First-principles data

| Compound | Space group | Case | Method | Remark | Result | lab value |
|---|---|---|---|---|---|---|
| Ga2CS | P3m1 | - | DFT (LDA) | without LO-TO splitting | highest zone-center phonon frequency 641 cm⁻¹ | - |
| AlNb₄N₅ | C2/m | - | DFT-PBE | - | formation energy -1.0 eV per atom | - |
| AlY₃Si₆N₈O₆ | Cm | - | MACE-MPA-0 (machine-learned potential) | - | volume 12 Å³ per atom | - |
| ZrHfS₄ | - | freestanding sheet, +1.5% equibiaxial in-plane strain | LAK | - | ionization potential 6.9 eV | - |
| NiSn | Pm-3m | - | SCAN | - | density of states within about 0.2 eV of the Fermi level 0.495 states/eV per atom; mean Fermi velocity 6.183 10⁵ m/s | - |
| Ni₆BC₂ | P6̄2m | - | DFT (LDA) | - | density of states within about 0.2 eV of the Fermi level 0.455 states/eV per atom | - |
| demicheleite-(Cl) (BiSCl) | - | (001) plane strained biaxially by +1%, remaining dimensions unchanged | PBE0@PBE | - | theoretical band gap 3.2 eV | unstrained BiSCl (Pnma): band gap 1.89 eV (experimental value quoted from Springer Materials) |
| Sc₃InO₆ | R3 | - | DFT (LDA) | - | mean electron effective mass 0.60 electron masses | - |
| GaInS₂ | - | freestanding sheet, +2% equibiaxial in-plane strain | DFT-r2SCAN | doubtful | electron affinity 4.4 eV | - |
| MoRe₃O₁₂ | Im3̄m | - | DFT-PBEsol | doubtful | density of states within about 0.4 eV of the Fermi level 0.185 states/eV per atom | - |
| Mo₃WN₄ | Fmm2 | - | DFT-r2SCAN | - | density of states within about 0.4 eV of the Fermi level 0.423 states/eV per atom; energy relative to the C2/m order -0.028 meV/atom | - |
| BeZn2SSe2 | P3m1 | - | PET-OMat-S (machine-learned potential) | - | shear modulus (Hill average) 31.73 GPa; Young's modulus (Hill average) 81.70 GPa; elastic constant C11 105.8 GPa; elastic constant C12 43.46 GPa; elastic constant C13 36.19 GPa; elastic constant C33 135.4 GPa | - |